ordered In0.6Ga0.4As [C2], tin on the arsenic site (site 2 of 3), 1 in 15 by r²SCAN-L -> calculated energy of the lowest unoccupied state relative to the highest occupied state 0.000 eV
ordered GeSb2Se1.5Te2.5 [Cm], bismuth on the tellurium site (site 5 of 5), 1 in 15 by vdW-DF-cx (remark: doubtful: it includes the strain energy of another functional's geometry) -> substitutional energy 0.5 eV
MgAsP [Pna21] by r2SCAN meta-GGA -> polycrystalline transverse sound velocity 2.769 km/s, θD from elastic constants 315.6 K
cotunnite hafnium oxide, manganese on the hafnium site, 1 in 8 by r2SCAN meta-GGA (remark: doubtful: differences from other cells or methods may come from unequal k-meshes, smearings or other settings) -> highest spin magnetic moment among all atomic sites 2.695 μ_B
hexagonal magnesium diboride, niobium on the magnesium site, 12.5% Nb by PBEsol+DMFT -> highest long-lived on-site d-electron moment in the paramagnetic (PM) phase 0.241 μ_B, largest instantaneous d-shell magnetic moment 1.705 μ_B
BaLa3 [P4/mmm], (110) surface, 7.9 Å film by HSE06 hybrid DFT (remark: doubtful: it includes the strain energy of another functional's geometry) -> surface energy per unit area 0.5 J m-2
Mg5Au4Ge [P4/mmm] by DFT (PBEsol) (remark: without LO-TO splitting) -> maximum zone-center phonon frequency (no LO-TO splitting) 278 1/cm
Mg2ZnO3 [C2/c] by DFT (PBEsol) -> volume 9 Å3/atom
Y3IrPd2Al3 [P31m], Au substituting for Pd, 1 in 6 by r²SCAN-L (remark: doubtful: it includes the strain energy of another functional's geometry) -> substitutional energy 0.2 eV
CsNaPo [P4/nmm] by DFT-LDA -> volume 39 Å3/atom
K2AgSb [Cmcm] by HSE06 hybrid DFT -> volume 35 Å3/atom [experimental value: K2AgSb (C2221): volume 33.97 Å³/atom (diffraction)]
CoPtNi6 [P-6m2], neutral vacancy on the nickel sublattice (site 2 of 2), 24-atom cell, from the pure elements by r2SCAN meta-GGA -> formation energy 1.2 eV